DFT results

| Crystal | Space group | System | Method | Remark | Volume per atom [A^3/atom] | observed |
|---|---|---|---|---|---|---|
| tetragonal MnFePt3Ni3 | P-4m2 | - | SevenNet-l3i5 (machine-learned potential) | - | 13 | - |
| NaBaCrF6 | P-31c | - | PBE+U | - | 17 | - |
| w-boron nitride | P63mc | - | r2SCAN+rVV10 | - | 6 | BN (F-43m): volume 5.91 Å³/atom (diffraction) |
| L12 Pt3Ga | Pm-3m | - | SevenNet-l3i5 (machine-learned potential) | - | 15 | Pt3Ga (P4/mbm): volume 14.76 Å³/atom (diffraction) |
| monoclinic Pb2Ge2SSe7 | Cm | - | rev-vdW-DF2 | - | 25 | - |
| monoclinic PtCuAl2 | P2/m | (001) plane strained biaxially by -1.5% | LDA | - | 13 | - |
| La3SmFe4O12 | Pm | - | PBE+U | - | 12 | - |
| Bi2RuFeO6 | R3 | +2.4% biaxial strain in the (0001) plane | PBE | not the ground state | 13 | - |